Benchmark for bixbyite Y2O3

Lattice constant a: calculated: B3LYP 10.68 Å; DFT-LDA 10.46 Å; revTPSS 10.63 Å; rev-vdW-DF2 10.61 Å; GGA-PBEsol 10.54 Å; LAK 10.7 Å; GGA-PBE 10.66 Å; r²SCAN 10.61 Å; rVV10 10.69 Å; HSE 10.59 Å; RPBE 10.74 Å; BLYP 10.76 Å; PBE0 10.59 Å; vdW-DF3-opt2 10.6 Å | experiment: 10.621 Å (cubic); 10.62 Å (D5_3 (bixbyite type), diffraction); 10.604 Å (cubic, X-ray diffraction); 10.61 Å (cubic bixbyite, ceramic, 300 K, XRD)
C12: calculated: HSE 111 GPa; GGA-PBE 102 GPa; optB86b-vdW 111 GPa; DFT-LDA 123 GPa; r²SCAN 112 GPa; revTPSS 106 GPa; rev-vdW-DF2 109 GPa; r2SCAN+D3(BJ) 115 GPa; B3LYP 104 GPa; SCAN 112 GPa; PBE0 111 GPa; GGA-PBEsol 113 GPa; r2SCAN+D3 115 GPa; rVV10 106 GPa | experiment: 112.4 GPa (single crystal, 295 K, Brillouin spectroscopy)
Static dielectric constant: calculated: r²SCAN 12.8; r2SCANh 12.3 | experiment: 15 (gate dielectric)